First-principles data

triclinic MgV4O10 (No. 2), W on the vanadium site (4-fold site), substituted fraction x = 1/8 by vdW-DF-cx -> net spin moment of the cell 5 μB, largest spin moment on one atom 1.290 μB
orthorhombic ordered Hf0.5Zr1.5N (No. 38) by r²SCAN -> density of states within about 0.4 eV of the Fermi level 0.440 states/eV per atom
orthorhombic TiCu2Ag6 (No. 71) by EAM (force field) -> volume 16.2 Å³ per atom
keatite (SiO2) (P43212), Ag substituting for Si (site 1 of 2), 1 in 12 by r²SCAN -> net spin moment of the cell 1 μB, largest spin moment on one atom 0.248 μB
Heusler HfCo2Sn (Fm-3m), Fe substituting for Co, 1 in 16 by PBEsol -> density of states within about 0.4 eV of the Fermi level 0.527 states/eV per atom, spin polarisation near the Fermi level -5.18 %, net spin moment of the cell 14.96 μB, largest spin moment on one atom 1.185 μB
CaRuIrSi2 (I-4m2), (100) surface, 4.1 Å film by HSE12s -> work function 4.26 eV
orthorhombic zirconium monogermanide (ZrGe) (No. 63), neutral vacant Zr site, 24-atom supercell by r²SCAN -> density of states within about 0.4 eV of the Fermi level 0.382 states/eV per atom
cubic Sr2FeRuO6 (No. 225) by WC -> density of states within about 0.4 eV of the Fermi level 0.475 states/eV per atom, spin polarisation near the Fermi level 36.28 %, largest spin moment on one atom 3.284 μB, energy of mixing from SrFeO3 and SrRuO3 in the Pm-3m structure -4.031 meV/atom
hexagonal UPdGa (No. 189), Zn on the Pd site (next to 6 Ga and 3 U), 11.1% Zn substitution by r²SCAN -> density of states within about 0.4 eV of the Fermi level 0.985 states/eV per atom, spin polarisation near the Fermi level 54.62 %, net spin moment of the cell 23.7 μB, largest spin moment on one atom 2.357 μB
rock-salt lithium iodide(110) surface, film thickness 4.2 Å by sX-LDA -> electron affinity 2.35 eV [measured: LiI (Fm-3m): electron affinity 1.4 eV]
HfNi4Au (F-43m), Li substituting for Ni, 1 in 16 by MACE-MPA-0 (machine-learned potential) -> substitution energy 0.34 eV
cubic ordered NpAs0.75P0.25 (No. 229) by r²SCAN -> volume 22.5 Å³ per atom
Hf3TaSe8 (P-3m1), neutral Ta interstitial, 36-atom cell by r²SCAN+rVV10 -> density of states within about 0.4 eV of the Fermi level 0.371 states/eV per atom
chalcopyrite magnesium germanium arsenide, Co on the Mg site, substituted fraction x = 1/8 by HSE06 -> calculated widest gap near the Fermi level 1.417 eV, calculated gap between filled and empty levels 1.417 eV, net spin moment of the cell 3 μB, largest spin moment on one atom 2.548 μB
Sc6Ir5Pt (Cmmm) by PET-OMAD-S (machine-learned potential) -> energy of formation -1.03 eV per atom
orthorhombic PtSiS(100) surface (No. 29), film thickness 5.8 Å by PBEsol -> mean distance to the nearest neighbour 2.227 Å, distance between the film's outermost nuclei 4.134 Å, shortest distance between two atoms 2.167 Å
monoclinic Ti5V3C4 (No. 8), neutral vacant vanadium site (site 2 of 3), 36-atom supercell by r²SCAN -> density of states within about 0.4 eV of the Fermi level 0.722 states/eV per atom
monoclinic CaCu2Au2Al8 (No. 12) by MACE-MPA-0 (machine-learned potential) -> volume 16.6 Å³ per atom
tetragonal HfCo4Ge6 (No. 121), Zn on the Ge site (site 1 of 2), substituted fraction x = 1/18 by r²SCAN -> substitution energy -0.28 eV
monoclinic pentavanadium octasulfide (V5S8) (No. 12), Sc on the vanadium site (site 1 of 3), substituted fraction x = 1/10 by PBEsol -> substitution energy -1.72 eV
Zr3O2, (10-11) thin film, ~12 Å thick, outermost Zr replaced by Sn by r²SCAN -> density of states within about 0.2 eV of the Fermi level 0.269 states/eV per atom
α-cristobalite germanium dioxide by HSE06 -> calculated widest gap near the Fermi level 5.466 eV, calculated gap between filled and empty levels 5.466 eV [measured: GeO2 (rutile, P42/mnm): band gap 4.68 eV (10 K, optical absorption)]
tetragonal Ga2S2Te (No. 109), vanadium on the Ga site, substituted fraction x = 1/12 by HSE06 -> calculated gap between filled and empty levels 2.004 eV, net spin moment of the cell 2 μB, largest spin moment on one atom 1.855 μB
tetragonal BeCu2Br4 (No. 121) by sX-LDA -> calculated band gap 4.02 eV